Calculated properties

compound  space group  case  method  remark  result  experiment
B2 AgZn  -  under uniaxial strain of +1.5% in the [110] direction  PBEsol  doubtful: the k-mesh, or the interpolation on it, may be too coarse  volume per atom 15.1 Å³ per atom  unstrained AgZn (Pm-3m): volume 15.72 Å³/atom (diffraction)
KSr2AsI2  P-6m2  -  PBEsol  doubtful  mean electronic dielectric constant ε∞ 5.265; long-wavelength refractive index n∞ averaged over polarisation directions 2.295  -